V4O2H7F (P1)
functional: PBEsol
net magnetic moment: 0.6 μB/atom

hexagonal intermetallic ScAuIn (P63/mmc), (10-10) slab, 8.3 Å thick film
functional: r2SCAN+D3(BJ)-ATM
work function: 3.2 eV

intermetallic Pd6AuZn2, (010) thin film, thickness ≈ 11 Å, indexed as {001} in the underlying tetragonal cell, Ni substituted for the outermost Pd
functional: HISS
net magnetic moment: 0.3 μB/atom

BaSO4 (Pnma)
functional: r2SCAN+D3(BJ)
volume: 14 Å³/atom
lab value: volume = 14.45 Å³/atom (diffraction)

monoclinic Sc2SbSe (C2/m)
functional: LDA
density of states within about 0.4 eV of the Fermi level: 0.469 states/eV per atom

In5Ga2As7 (Cm), Ge substituting for Ga (site 1 of 2), 1 in 6
functional: PBEsol
remark: doubtful
substitution energy: 0.8 eV

Mo2GaC MAX phase (P63/mmc), Li substituting for Mo, 1 in 16
functional: LDA
remark: doubtful: it includes the strain energy of another functional's geometry
substitution energy: -0.1 eV

TaV2W3 (P4/mmm), (110) surface, 8.8 Å film
functional: r2SCAN
mean distance to the nearest neighbour: 2.614 Å
distance between the film's outermost nuclei: 6.743 Å
shortest distance between two atoms: 2.555 Å

orthorhombic intermetallic Ag7Cu (Cmmm), (1 0 0) slab, 7.8 Å thick film
functional: HSE06
calculated band gap: 0.0 eV

TaSSe, Br-for-S substitution in a sheet, substituted fraction x = 1/12
functional: r2SCAN
lattice constant a: 3.410 Å
height between the outermost atoms: 3.510 Å
mean distance from the doped site to its 3 nearest neighbours: 2.759 Å
change in area per atom: 0.271 %

monoclinic ordered In0.2Al0.8P (Cm), Mg-for-In substitution, substituted fraction x = 1/5
functional: r2SCAN
lattice constant a: 13.05 Å
lattice constant b: 3.901 Å
lattice constant c: 9.642 Å
mean distance from the doped site to its 4 nearest neighbours: 2.510 Å
change in volume per atom: -0.212 %

tetragonal intermetallic NbCoAl (I4mm)
functional: mBEEF
density of states within about 0.4 eV of the Fermi level: 0.612 states/eV per atom
spin polarisation near the Fermi level: -14.14 %
largest spin moment on one atom: 1.317 μB

trigonal ordered NbWS3.5Te0.5 (P3m1), Ta-for-W substitution (site 2 of 2), substituted fraction x = 1/6
functional: HSE06+D3(BJ)
remark: doubtful: the cells may differ in a second way, such as a distortion that only some of them made, so their differences needn't come from the stated change
density of states within about 0.4 eV of the Fermi level: 0.366 states/eV per atom

Ca2Pt3InAl4 (P-4m2), Hg substituting for In, 1 in 4
functional: r2SCAN+SOC
density of states within about 0.4 eV of the Fermi level: 0.448 states/eV per atom

tetragonal HfNbNi2Si4 (hafnium niobium nickel silicide) (P4mm)
functional: r2SCAN
remark: doubtful
net magnetic moment: 0.2 μB/atom

Hf3Ru4Al (R-3m), W substituting for Hf (14-fold site), 1 in 12
functional: PBEsol
substitution energy: 1.2 eV